First-principles data

rev-vdW-DF2 predicts that InAl2N2As (space group I-4m2) has a theoretical bandgap energy of 0.00 eV. PBE+rVV10L gives Cd₂PbGeO₆ (space group R3) (remark: doubtful: so small a gap may close between the k-points) a theoretical bandgap energy of 0.03 eV. As measured, GdRh3B (Pm-3m) has a band gap of 0 eV (metallic, no gap). PBE+U predicts that perovskite-type GdRh₃B has a theoretical bandgap energy of 0.00 eV. GW (G₀W₀@LDA) gives KCuTiN2 (space group P-4m2) a theoretical bandgap energy of 1.65 eV. Experimentally, PbHfO3 (perovskite, Pbam) has a band gap of 3.4 eV (optical measurement). PW91 predicts that cubic PbHfO₃ (space group Pm3̄m) has a theoretical bandgap energy of 2.46 eV. DFT (PBE) gives NbMoSSe₃ (space group P3m1) (+2% uniaxial strain along [1-100], other dimensions held) a theoretical bandgap energy of 0.00 eV. r2SCAN meta-GGA gives WMo₂N₃ (space group Cm) a theoretical bandgap energy of 0.00 eV. r2SCAN meta-GGA gives SnGe2SiO8 (space group Cmmm) a theoretical bandgap energy of 2.70 eV. Experimentally, unstrained AlP (sphalerite, F-43m) has a band gap of 2.5 eV (298 K). r2SCAN meta-GGA predicts that zinc-blende AlP (+2.25% biaxial strain in the (001) plane, other dimensions held) has a theoretical bandgap energy of 1.87 eV. DFT-LDA predicts that IrAg₂CuAl₂ (space group P4̄m2) (at 16 GPa) has a theoretical bandgap energy of 0.00 eV. HSE06 hybrid DFT predicts that a freestanding sheet of HfZr₂Se₆ has a theoretical bandgap energy of 1.03 eV. HSE06 hybrid DFT predicts that Bi4PO4I (space group C2/m) has a theoretical bandgap energy of 0.86 eV. PBE+D4 predicts that In4P2AsSb (space group P-4m2) (at 4 GPa) (remark: doubtful: the gap is so narrow that the bands may be crossed or inverted) has a theoretical bandgap energy of 0.04 eV. DFT (PBE) predicts that Ba₃ZrHf₂O₉ (space group P4/mmm) (+1% biaxial strain in the (001) plane, other dimensions held) has a theoretical bandgap energy of 3.21 eV. SCAN gives ordered Na₀.₅Li₀.₅S (space group P6₃/mmc) (+1.6% uniaxial strain along [1-100], other dimensions held) a theoretical bandgap energy of 1.32 eV. HSE06@PBE predicts that PbMg3S2Se2 (space group Cmm2) (on the lattice of CdMg3S2Se2) has a theoretical bandgap energy of 1.57 eV. vdW-DF-cx predicts that Pt₃Cu₃Al₂ (space group R3̄m) (on the lattice of Ag3Cu3Al2) has a theoretical bandgap energy of 0.00 eV. In experiments on FeVO4 (P-1), the optical gap is 2.1 eV. DFT (PBEsol) predicts that CrVO4-type FeVO₄ has a theoretical bandgap energy of 0.00 eV. Experiment gives In2O3 (cubic, Ia-3) a band gap of 2.8 eV (direct). PBE0@PBE predicts that In₂O₃ (space group C2/c) has a theoretical bandgap energy of 3.27 eV. As measured, unstrained Ta2O5 (phase not stated) has a band gap of 4.0 eV (approximate). WC predicts that Ta₂O₅ (space group Cmmm) (+0.75% biaxial strain in the (001) plane) has a theoretical bandgap energy of 2.12 eV. RPBE gives Ti₂Co₃Al₃ (space group P4̄m2) a theoretical bandgap energy of 0.00 eV. GLLB-SC predicts that SrPbTiSnO6 (space group R3m) (+1.5% uniaxial strain along [0001]) has a theoretical bandgap energy of 4.87 eV. LDA (VWN) predicts that NiAl₂ (space group Fm3̄m) has a theoretical bandgap energy of 0.00 eV. HSE06@PBE gives α-GaAsO₄ a theoretical bandgap energy of 5.14 eV.